DFT results

When FeNi4SiTe2 [R3m] is calculated with r2SCAN, the average volume per atom is 17.0 Å³/atom. We ran r2SCAN+rVV10 on Bi2GaSnTe6 [P21/m] and found that its average volume per atom is 33.4 Å³/atom. When YBiHfO5 [P21/c] is calculated with r2SCAN+rVV10, the average volume per atom is 14.1 Å³/atom. We ran r2SCAN+rVV10 on Zn2BeSe3 [Cc] and found that its average volume per atom is 20.5 Å³/atom. We ran r2SCAN+rVV10 on Sc2Au3P4 [P-1] and found that its average volume per atom is 19.4 Å³/atom. We ran r2SCAN+rVV10 on La2FeRhTe6 [P21/c] and found that its average volume per atom is 28.0 Å³/atom. We ran r2SCAN on NaSr6NiTi2O12 [R32] and found that its average volume per atom is 13.7 Å³/atom. When SrCaSc2O5 [P21/m] (NSP calculation) is calculated with r2SCAN, the average volume per atom is 13.0 Å³/atom. When CuSc2S4 [Fd-3m] is calculated with r2SCAN, the average volume per atom is 20.0 Å³/atom. We ran r2SCAN on Zr2TiN4 [Amm2] and found that its average volume per atom is 11.3 Å³/atom. When Ni3SiO5 [P21/m] is calculated with r2SCAN+U, the average volume per atom is 9.7 Å³/atom. When GaSiBO5 [Cmcm] is calculated with r2SCAN, the average volume per atom is 9.2 Å³/atom. We ran r2SCAN+rVV10 on ZnInSbTe [R3m] and found that its average volume per atom is 31.6 Å³/atom. When Zn2HfO4 [C2/m] is calculated with r2SCAN, the average volume per atom is 11.7 Å³/atom. When Co3Au2O6 [P-3m1] is calculated with r2SCAN+U, the average volume per atom is 10.6 Å³/atom. When PdAgGa2 [C2/m] is calculated with r2SCAN, the average volume per atom is 16.5 Å³/atom. When Cu2Ni2O5 [C2/m] is calculated with r2SCAN+U, the average volume per atom is 9.8 Å³/atom. We ran r2SCAN on KNiP2O7 [P21/c] and found that its average volume per atom is 12.6 Å³/atom. When ThMnSi2 [Cmcm] is calculated with r2SCAN, the average volume per atom is 18.4 Å³/atom. When Mn2CoSi3 [P3] is calculated with r2SCAN, the average volume per atom is 11.3 Å³/atom. We ran r2SCAN on Al2MoO5 [P21/c] and found that its average volume per atom is 9.4 Å³/atom. We ran r2SCAN on LaMgNiN3 [P4mm] and found that its average volume per atom is 17.4 Å³/atom. We ran revTPSS on Co2FeGa [Cmcm] and found that its average volume per atom is 11.2 Å³/atom. In the lab, Co2FeGa (Fm-3m) shows a volume of 11.80 Å³/atom (diffraction). When Ti2Fe3P [P63/mmc] is calculated with r2SCAN, the average volume per atom is 12.7 Å³/atom.